{"compound": "AgAlSe2", "space_group": "P63/mmc", "experiment": "AgAlSe2 (I-42d): volume 23.83 Å³/atom (diffraction)", "method": "DFT (PBEsol)", "mean atomic volume [Å³ per atom]": 23}
{"compound": "CdMgSSe", "space_group": "Pmm2", "system": "-0.75% (001) biaxial strain", "method": "DFT (PBEsol)", "mean atomic volume [Å³ per atom]": 20}
{"compound": "C6CdCs2FeN6", "space_group": "Fm-3m", "system": "at 8 gigapascals", "method": "LAK", "mean atomic volume [Å³ per atom]": 18}
{"compound": "monoclinic NO2", "system": "at 6 gigapascals", "experiment": "NO2 (P21/c) at ambient pressure: volume 13.54 Å³/atom (228 K, diffraction)", "method": "PET-MAD-S 1.6+D3(BJ) (machine-learned potential)", "mean atomic volume [Å³ per atom]": 10}